Calculated properties

monoclinic AgCNS
functional: r²SCAN
a-axis length: 8.669 Å
unit-cell edge length b: 8.094 Å
cell parameter along the c axis: 8.146 Å
ρ: 3.866 g/cc
mean nearest-neighbour (NN) spacing: 1.525 Å
angle β between the conventional lattice vectors a and c: 94.03 °
measured: a = 8.792, b = 7.998, c = 8.207 Å (293 K, X-ray diffraction, on the paper's own axes), density = 3.746 g/cm³

ScB4N5 in I-4, No. 82
functional: HSE06
a-axis length: 5.984 Å
cell parameter along the c axis: 3.968 Å
ρ: 3.699 g/cc
mean nearest-neighbour (NN) spacing: 1.607 Å